First-principles data

NiSi₂ (nickel silicide) (space group Fm3̄m), uniaxially strained by +2% along [110] by r2SCAN+rVV10 -> density of states within about 0.2 eV of the Fermi level 0.272 states/eV per atom, mean Fermi velocity 6.547 10⁵ m/s, Drude plasma energy (mean over directions) 5.333 eV, resistivity times mean free path, ρλ (mean over directions) 13.88 10⁻¹⁶ Ω m², energy relative to the unstrained cell 1.966 meV/atom, uniaxial stress, positive in tension 2.945 GPa [expt.: unstrained NiSi2 (Fm-3m): plasma energy = 4.6 eV]
AuInSn (space group F-43m) by r2SCAN -> volume 24.4 Å³ per atom